Calculations on tetragonal SnMgS2 (P4mm) (1 GPa) with rev-vdW-DF2 yield an atomic volume of 23.6 Å3/atom.
Calculations on tetragonal Li4AsH (I41/a) (-2.25% uniaxial deformation along [001], cell otherwise fixed) with revPBE yield an electron effective mass m* of 0.33 m_e.
With PET-OMat-S (machine-learned potential), we obtain for trigonal YAlN2 (P3m1) an E_form of -1.27 eV/atom.
Calculations on monoclinic W3MoGeSi7 (Cm) with r2SCAN+rVV10 (remark: doubtful: it includes the strain energy of another functional's geometry) yield an E_form of -0.31 eV/atom.
Calculations on TiNbS4 (P-6m2) with GFN1-xTB (tight binding) (remark: without LO-TO splitting) yield a maximum zone-center phonon frequency (no LO-TO splitting) of 345 1/cm.
Calculations on cubic PbHfO3 (Pmmm initial structure) with HSEsol yield a computed lowest direct band-gap energy E_dir of 3.439 eV. Experimentally, PbHfO3 (perovskite, Pbam) has a band gap of 3.4 eV (optical measurement).
With PBEsol, we obtain for rhombohedral Fe4Pd2AlBi (R3m) a D(E) averaged from about 0.2 eV below to about 0.2 eV above E_F of 0.696 states/eV per atom, an electron spin polarization in an energy window around E_F of -43.03 % and a highest spin moment of any atom of 2.823 Bohr magnetons.
With CHGNet 0.3.0 (machine-learned potential), we obtain for trigonal Sr2SnMnO6 (P-3m1) (remark: not the ground state) an elastic constant C11 of 102.2 GPa, an elastic constant C12 of 33.03 GPa, an elastic constant C13 of 18.18 GPa, an elastic constant C33 of 160.0 GPa and an elastic constant C44 of -12.40 GPa.
With PBE, we obtain for a nanosheet of CoCl2 (+1.2% equibiaxial in-plane strain) a mean nearest-neighbor separation of 2.451 angstrom, a distance between the outermost atomic planes of 2.612 angstrom, a minimum distance from Cl to its nearest neighbors of 2.451 angstrom and a first-shell Cl bond distance (max.) of 2.451 angstrom.
With PBEsol, we obtain for monoclinic Pt2Ni2GeSi3 (Pm) ((010) plane strained biaxially by -1.6%) a D(E) averaged from about 0.2 eV below to about 0.2 eV above E_F of 0.260 states/eV per atom, a total energy per atom referenced to zero strain of 4.733 meV per atom and an average in-plane stress (tensile positive) of -3.576 GPa.
With PBEsol, we obtain for trigonal Cd2SSe (P3m1) (P3m1-type order, 17% pairs of dissimilar atoms) a mass per unit volume of 5.263 g/cm^3, a mean nearest-neighbor separation of 2.568 angstrom, an a of 4.217 angstrom and a lattice parameter c of 20.64 angstrom.
With PBEsol, we obtain for α-Zr (P63/mmc) (+1% [11-20] uniaxial strain) a D(E) averaged from about 0.2 eV below to about 0.2 eV above E_F of 1.027 states/eV per atom, a Fermi-surface average of v_F of 3.326 10⁵ m/s, a total energy per atom referenced to zero strain of 0.554 meV per atom and a tension-positive uniaxial stress of 0.835 GPa.